DFT results

crystal; space group; system; expt.; theory; remark; result
cubic Na₂AgScF₆; Fm3̄m, cubic; -; -; DFT (PBEsol); -; formation energy from the elements -2.72 eV/atom
rock-salt ScBi; Fm-3m; -; -; rSCAN; -; "DOS within ~0.2 eV of E_F 0.158 states/eV per atom; mean magnitude of the group velocity on the Fermi surface 6.237 10⁵ m/s"
Ti3Ni5; Im-3m; -; -; PW91; doubtful: it includes the strain energy of another functional's geometry; formation energy from the elements -0.30 eV/atom
orthorhombic Cd₃PSb; Pmm2, orthorhombic; -; -; PET-MAD-S 1.6 (machine-learned potential); -; bulk modulus K 46 GPa
orthorhombic In₂Ga₂P₃As; Pmm2, orthorhombic; -1% axial strain in the [100] direction; -; HSE06@PBE; -; calculated VBM–CBM gap 1.31 eV
CaHfNi4Si4; C2/m; +1% uniaxial strain along [100]; -; DFT (PBEsol); -; "first-shell Ni bond distance (max.) 2.323 Å; average strain perpendicular to the loading direction -0.359 %"
trigonal HfTiVN₃; P3m1, trigonal; -; -; PET-MAD-S 1.6 (machine-learned potential); -; mean atomic volume 10.0 A^3/atom
Y4AgHg2Ga; R-3m; -; -; r²SCAN+SOC; -; DOS within ~0.2 eV of E_F 0.721 states/eV per atom
wurtzite AlN; -; -1% axial strain in the [0001] direction; -; PET-MAD-S 1.6 (machine-learned potential); -; "strain energy per atom 1.025 meV atom⁻¹; uniaxial stress (tension positive) -3.127 GPa"
tetragonal FeCo₆Pt₇; P4/mmm, tetragonal; -; -; MACE-MPA-0 (machine-learned potential); -; lowest Γ-point phonon frequency excluding acoustic modes (imaginary reported as negative) 35.66 cm⁻¹
trigonal Mo₂SeTe₃; P3m1, trigonal; (0001) biaxial strain, ε_∥ = -2.25%, ε_⊥ = 0; -; HSE06@PBE; -; calculated VBM–CBM gap 0.88 eV
trigonal GaAlN₂; P3m1, trigonal; -; -; SevenNet-0+D3(BJ) (machine-learned potential); -; formation energy from the elements -1.08 eV/atom
trigonal CdSn₂SSe₂; P3m1, trigonal; -; -; DFT-LDA; -; mean atomic volume 23.3 A^3/atom
tetragonal CoPd; P4/mmm, tetragonal; +2% equibiaxial strain in (001); unstrained CoPd (phase not stated): ordered moment 2 μB (for Co, neutron diffraction); DFT (PBEsol); -; "DOS within ~0.2 eV of E_F 1.378 states/eV per atom; mean magnitude of the group velocity on the Fermi surface 2.971 10⁵ m/s; spin polarisation near the Fermi level -80.00 %; maximum local spin moment 1.912 μ_B; strain energy per atom 8.876 meV atom⁻¹; average in-plane stress (σ_xx + σ_yy)/2 (tensile > 0) 5.059 GPa"
MnBr2; C2/m; at 1.5 GPa; -; rev-vdW-DF2; -; mean atomic volume 24.7 A^3/atom
PtCoB2; P21/m; on the lattice of FeCoB2; -; DFT (PBEsol); -; DOS within ~0.2 eV of E_F 0.509 states/eV per atom
orthorhombic MnFe₇; Cmmm, orthorhombic; +1% equibiaxial strain in (010); -; DFT (PBEsol); -; "lattice parameter a 2.805 Å; cell parameter along the b axis 3.898 Å; c 15.98 Å; crystallographic density D_x 8.475 g cm⁻³; mean nearest-neighbour distance 2.401 Å; shortest Mn nearest-neighbour distance 2.401 Å"
cubic VTiSi; F4̄3m, cubic; -; -; DFT (PBEsol); -; "crystallographic density D_x 4.043 g cm⁻³; mean nearest-neighbour distance 2.567 Å; lattice parameter a 5.929 Å; average of the 8 shortest interatomic distances from the Ti site 2.567 Å"
rhombohedral InAlO₃; R3c, rhombohedral; -0.5% equibiaxial strain in (112̄0); -; BLYP+D3; -; CBM effective mass 0.31 m_e
tetragonal TiFeCoPt; P4mm, tetragonal; +3% axial strain in the [110] direction; -; DFT (PBE); -; "lattice parameter a 3.186 Å; c 5.453 Å; crystallographic density D_x 10.73 g cm⁻³; mean nearest-neighbour distance 2.514 Å; shortest Ti nearest-neighbour distance 2.514 Å; first-shell Ti bond distance (max.) 2.704 Å"
monoclinic B₃AlP₄; Cm, monoclinic; -; -; DFT (PBEsol); -; calculated lowest direct bandgap 0.659 eV
rhombohedral MgSnN₂; R3m, rhombohedral; lattice fixed to that of MgGeN₂; -; PBE+D3; without LO-TO splitting; ω_max(Γ) 746 cm⁻¹
cubic NbO; Pm3̄m, cubic; -; volume 12.44 Å³/atom (diffraction); WC; -; mean atomic volume 12.3 A^3/atom
cubic ZrP; -; -; -; PET-OMAD-S (machine-learned potential); without LO-TO splitting; ω_max(Γ) 329 cm⁻¹